DFT results

| compound | symmetry | case | theory | remark | result | experiment |
|---|---|---|---|---|---|---|
| BaSbAs | P2_1/m | - | SevenNet-0 (machine-learned potential) | without LO-TO splitting | top zone-centre optical mode 164 cm-1 | - |
| YSeF | P4/nmm | - | SevenNet-l3i5 (machine-learned potential) | - | compression modulus 96 GPa | - |
| AgHg2GaTe4 | I-42m | - | PBEsol | - | c44 22.33 GPa; Voigt-Reuss-Hill Poisson ratio ν_VRH 0.343; longitudinal sound speed in the polycrystalline material 3.071 km/s; v_t (polycrystal) 1.500 km/s; θ_D from elastic constants 157.8 K | - |
| Nb3Rh | Pm-3n | +0.75% biaxial strain in the (001) plane | AM05 | - | calculated E_gap 0.0 eV | unstrained Nb3Rh (A15, Pm-3n): band gap = 0 eV (a metal, no gap) |
| AlNbO4 | F-43m | - | B3PW91 | - | calculated E_gap 7.0 eV | - |
| La2CSe | P6_3/mmc | - | mBEEF | - | average volume per atom 25 A^3/atom | - |
| ScRu2P2 | I4/mmm | - | PBEsol | - | compression modulus 203 GPa | - |
| ordered Nb4Mo0.5W0.5 | P-1 | - | HSE06 | - | electronic density of states near the Fermi level (within about 0.4 eV) 0.940 states/eV per atom; mixing energy relative to Nb4Mo and Nb4W in the I4/m structure 1.014 meV/atom | - |
| Al5N2PSbAs | Cm | - | HSE06 | - | calculated E_gap 0.0 eV | - |
| GeAlSbSe | P3m1 | - | rev-vdW-DF2 | - | directionally averaged hole effective mass (harmonic mean) 0.278 m0; Voigt–Reuss–Hill shear modulus 15.85 GPa; aggregate Young's modulus Y (VRH) 39.61 GPa; c11 86.14 GPa; c12 20.33 GPa | - |
| Ga5AlP5As | P3m1 | - | HSE06 | - | average volume per atom 21 A^3/atom | - |
| ordered YPdCd0.5Hg0.5Ge2 | C222 | - | PET-OMat-S (machine-learned potential) | doubtful: the cell and its end members may not have kept one structure | mixing energy relative to YPdCdGe2 and YPdHgGe2 in the I-4m2 structure 1.060 meV/atom | - |
| LaZnGa3 | I-4m2 | - | HSE06 | - | electronic density of states near the Fermi level (within about 0.2 eV) 0.215 states/eV per atom | - |
| HfAgInSn | Pmmm | - | vdW-DF-cx | - | electronic density of states near the Fermi level (within about 0.2 eV) 0.410 states/eV per atom; mean Fermi speed 6.499 10⁵ m/s | - |
| IrGaS | Pmn21 | - | GAM | without LO-TO splitting | top zone-centre optical mode 391 cm-1 | - |
| PbLaLiSeTe2 | Cmcm | - | r²SCAN | - | directionally averaged hole effective mass (harmonic mean) 0.688 m0 | - |
| InPS3 | Immm | - | LDA | - | E_form -0.3 eV per atom | - |
| In2PtAg | P4/mmm | - | LDA | - | electronic density of states near the Fermi level (within about 0.2 eV) 0.284 states/eV per atom | - |
| CdAt2 | P4_2/nmc | - | optB86b-vdW | - | E_form -0.6 eV per atom | - |
| ordered Ag2TiSTe1.5Se0.5 | P1 | - | PBEsol | - | E_form -0.4 eV per atom | - |
| SrScAgS3 | Cmcm | - | evGW@r2SCAN | - | calculated E_gap 3.3 eV | - |
| Cu2HgPbS4 | I-42m | +2% biaxial strain in the (001) plane | PET-OMat-S (machine-learned potential) | without LO-TO splitting | top zone-centre optical mode 272 cm-1 | - |
| Cs3Au2I | Immm | -2% uniaxial strain along [001] | r2SCAN+SOC | - | ΔE vs. the undeformed cell 0.457 meV/atom; stress along the uniaxial loading direction (positive for tension) -0.140 GPa | - |
| Ba2PtH4 | I4/mmm | - | mBEEF | doubtful | directionally averaged hole effective mass (harmonic mean) 1.121 m0 | - |
| Ca3SiO | Imma | - | ωB97X | - | calculated E_g (direct) 4.071 eV | band gap = 0.87 eV (powder, diffuse reflectance) |
| Zr4NiPd | P4/mmm | - | TM | doubtful: it includes the strain energy of another functional's geometry | E_form -0.3 eV per atom | - |
| CrSnO2 | P6_3/mmc | - | LDA+SOC | - | electronic density of states near the Fermi level (within about 0.2 eV) 0.162 states/eV per atom; max. atomic spin moment m_s 2.791 μ_B; largest magnitude of the atomic orbital moment μ_L 0.039 μ_B | - |
| MnIrBr6 | R-3 | - | r²SCAN | - | density 5.859 g/cm3; mean nearest-neighbour distance 2.511 Å; unit-cell parameter a 6.412 Å; c-axis lattice parameter 17.35 Å; avg. NN distance at the Ir site (6 neighbors) 2.490 Å | - |
| SrCuCl4 | I4/mcm | - | TASK | not the ground state | electron effective mass m* 1.26 m0 | - |
| Mg2SiO4 | P-3m1 | +1.5% biaxial strain in the (0001) plane, other dimensions held | DSH | - | calculated E_gap 8.6 eV | unstrained Mg2SiO4 (forsterite, Pnma): band gap = 8.7 eV (300 K, normal-incidence specular reflectance) |
| Cd3PbSe4 | Pm-3m | - | PBEsol | - | average volume per atom 24 A^3/atom | - |
| ordered Cs0.5Rb0.5Te | Pmc2_1 | +1% biaxial strain in the (001) plane | DD-r2SCANH | - | calculated E_g (direct) 2.523 eV | - |